When GeBi₂Sb₂Te₇ (P3m1) is calculated with LDA, the theoretical widest DOS gap near the Fermi level EF is 0.226 eV and the theoretical energy of the lowest unoccupied state relative to the highest occupied state is 0.226 eV. When WSeS (P-6m2) is calculated with GFN1-xTB (tight binding), the theoretical widest DOS gap near the Fermi level EF is 1.265 eV and the theoretical energy of the lowest unoccupied state relative to the highest occupied state is 1.265 eV. Experimentally, WSeS (P3m1) has an optical gap of 1.89 eV (film, 1 layer, 4 K, reflectance contrast and photoluminescence). We ran r²SCAN+D3(BJ) on a neutral Cd-on-Ga antisite in spinel CdGa2O4 (Fd-3m) (28-atom cell) and found that its theoretical widest DOS gap near the Fermi level EF is 1.385 eV and its theoretical energy of the lowest unoccupied state relative to the highest occupied state is 0.000 eV. Experimentally, undoped CdGa2O4 (Fd-3m) has a band gap of 3.5 eV (powder, diffuse reflectance). We ran PBEsol on Zn₂SSe (P3m1) and found that its theoretical widest DOS gap near the Fermi level EF is 1.459 eV and its theoretical energy of the lowest unoccupied state relative to the highest occupied state is 1.459 eV. We ran optB86b-vdW on indium substituting for lead in matlockite (PbFCl) (12.5% In doping, -1.5% biaxial strain in the (001) plane) and found that its theoretical widest DOS gap near the Fermi level EF is 1.420 eV and its theoretical energy of the lowest unoccupied state relative to the highest occupied state is 0.349 eV. Experimentally, undoped PbFCl (P4/nmm) has an optical gap of 4.59 eV (single crystal, transmission edge). We ran HSE06 on SiO₂ (Ima2) and found that its theoretical widest DOS gap near the Fermi level EF is 7.415 eV and its theoretical energy of the lowest unoccupied state relative to the highest occupied state is 7.415 eV. In the lab, SiO2 (quartz, P3121) shows a band gap of 9.0 eV (approximate). When gallium substituting for magnesium in wurtzite MgTe (12.5% Ga doping) is calculated with PBE, the theoretical widest DOS gap near the Fermi level EF is 0.900 eV and the theoretical energy of the lowest unoccupied state relative to the highest occupied state is 0.000 eV. Experiment gives undoped MgTe (β, wurtzite, P63mc) a band gap of 3.49 eV (direct). When Zn₂SiGeAs₄ (I-4) is calculated with PBE, the theoretical widest DOS gap near the Fermi level EF is 0.395 eV and the theoretical energy of the lowest unoccupied state relative to the highest occupied state is 0.395 eV. We ran PBE on Cd₂SeTe (P3m1) and found that its theoretical widest DOS gap near the Fermi level EF is 0.281 eV and its theoretical energy of the lowest unoccupied state relative to the highest occupied state is 0.281 eV. When a neutral O interstitial in SiGe5N8 (Pm) (28-atom cell) is calculated with HSE06@PBE, the theoretical widest DOS gap near the Fermi level EF is 3.465 eV and the theoretical energy of the lowest unoccupied state relative to the highest occupied state is 3.465 eV. When iodine substituting for tellurium in BiSbSe₂Te (R3m) (on 1 of 7 sublattice sites) is calculated with revPBE+D3(BJ), the theoretical widest DOS gap near the Fermi level EF is 0.555 eV and the theoretical energy of the lowest unoccupied state relative to the highest occupied state is 0.000 eV. Experiment gives undoped BiSbSe2Te (tetradymite solid solution, R-3m) a band gap of 0.3 eV (77 K, scanning tunneling spectroscopy). We ran HSE06 on CdZnSSe (P3m1) and found that its theoretical widest DOS gap near the Fermi level EF is 1.673 eV and its theoretical energy of the lowest unoccupied state relative to the highest occupied state is 1.673 eV. As measured, Cd0.5Zn0.5S0.5Se0.5 (wurtzite, P63mc) has a band gap of 2.45 eV (film, 300 K, optical transmission).